Calculated properties

Cu4 Pt1 Ti1 [F-43m, no. 216] was studied in PET-MAD-S 1.6 (machine-learned potential), where its G_VRH equals 72.81 GPa, its E_VRH equals 189.5 GPa, its elastic tensor component C11 equals 255.0 GPa, its elastic tensor component C12 equals 111.2 GPa, its elastic tensor component C44 equals 73.44 GPa and its Poisson's ratio (Hill) equals 0.301. Within LDA, Hf2 S4 Se2 Ti1 [P-3m1, no. 164] is found to have a G_VRH of 33.51 GPa, an E_VRH of 81.55 GPa, an elastic tensor component C11 of 141.1 GPa, an elastic tensor component C12 of 28.75 GPa and an elastic tensor component C13 of 16.13 GPa. Within MACE-MPA-0 (machine-learned potential), Cd1 Cu2 Se2 Si1 Te2 [Fmm2, no. 42] is found to have a G_VRH of 18.72 GPa, an E_VRH of 49.87 GPa and a Poisson's ratio (Hill) of 0.332. Within SevenNet-l3i5 (machine-learned potential), Ag4 Au10 Hf1 Zr1 [Cmmm, no. 65] is found to have a G_VRH of 18.31 GPa, an E_VRH of 52.58 GPa, a highest Γ-point phonon frequency of the simulation cell of 153.9 cm^-1, an alloy formation enthalpy from the I4/mmm parent compounds ZrAu5Ag2 and HfAu5Ag2 of -0.115 meV atom⁻¹, a Poisson's ratio (Hill) of 0.435 and a polycrystalline P-wave velocity of 3.261 km s⁻¹. LaGa2Si2 [P-3m1] was studied in PET-OMAD-S (machine-learned potential), where its G_VRH equals 26.58 GPa, its E_VRH equals 70.85 GPa, its elastic tensor component C11 equals 100.7 GPa, its elastic tensor component C12 equals 62.57 GPa, its elastic tensor component C13 equals 48.05 GPa and its elastic tensor component C33 equals 118.0 GPa. Zr2Ti2C3 [C2/m] was studied in PET-OMat-S (machine-learned potential), where its G_VRH equals 124.5 GPa, its E_VRH equals 299.3 GPa, its Poisson's ratio (Hill) equals 0.202, its polycrystalline P-wave velocity equals 7.755 km s⁻¹, its S-wave velocity of the polycrystalline material equals 4.740 km s⁻¹ and its θ_D from elastic constants equals 655.3 K. Ga2 S3 Se9 Y6 [P1, no. 1] was studied in MACE-MPA-0 (machine-learned potential), where its G_VRH equals 23.66 GPa, its E_VRH equals 61.43 GPa, its highest Γ-point phonon frequency of the simulation cell equals 278.7 cm^-1, its alloy formation enthalpy from the Cmc21 parent compounds Y3GaS6 and Y3GaSe6 equals -0.731 meV atom⁻¹, its Poisson's ratio (Hill) equals 0.298 and its polycrystalline P-wave velocity equals 4.143 km s⁻¹. Al6 Ni1 Ru3 [Amm2, no. 38] was studied in MACE-MPA-0 (machine-learned potential), where its G_VRH equals 96.44 GPa, its E_VRH equals 243.6 GPa, its Poisson's ratio (Hill) equals 0.263, its polycrystalline P-wave velocity equals 6.822 km s⁻¹, its S-wave velocity of the polycrystalline material equals 3.869 km s⁻¹ and its θ_D from elastic constants equals 537.9 K. cubic perovskite BaSnO3 was studied in optB88-vdW, where its G_VRH equals 91.52 GPa, its E_VRH equals 220.8 GPa, its Poisson's ratio (Hill) equals 0.206, its polycrystalline P-wave velocity equals 6.036 km s⁻¹, its S-wave velocity of the polycrystalline material equals 3.673 km s⁻¹ and its θ_D from elastic constants equals 491.1 K. In experiments on it, the shear modulus is 99.9 GPa (cubic, ceramic), the Young's modulus is 244 GPa (cubic, ceramic, 298 K, about 95% dense), the Poisson's ratio is 0.221 (polycrystal, 95% dense, ultrasonic pulse-echo), the longitudinal speed of sound is 6.373 km/s (polycrystal, 95% dense, ultrasonic pulse-echo), the transverse speed of sound is 3.81 km/s (at 95% of the theoretical density, at room temperature, by ultrasonic pulse-echo, on a sintered polycrystal) and the Debye temperature is 522 K (cubic, ceramic, from elastic constants). Within MACE-MPA-0 (machine-learned potential), Br4 Fe1 Na2 [Cmmm, no. 65] is found to have a G_VRH of 9.12 GPa, an E_VRH of 23.32 GPa and a Poisson's ratio (Hill) of 0.278. Within MACE-MPA-0 (machine-learned potential), Fe4Pt4Ni [I4/mmm] is found to have a G_VRH of 76.69 GPa, an E_VRH of 203.3 GPa, an elastic tensor component C11 of 312.8 GPa, an elastic tensor component C12 of 123.3 GPa, an elastic tensor component C13 of 164.1 GPa and an elastic tensor component C33 of 225.4 GPa. WZ InAs was studied in PET-OMat-S+D3(BJ) (machine-learned potential), where its G_VRH equals 24.71 GPa, its E_VRH equals 64.13 GPa, its elastic tensor component C11 equals 87.75 GPa, its elastic tensor component C12 equals 41.44 GPa, its elastic tensor component C13 equals 27.69 GPa and its elastic tensor component C33 equals 105.9 GPa. As measured, InAs (F-43m) has a shear modulus of 29.5 GPa (isotropic average of measured elastic constants) and a Young's modulus of 74 GPa.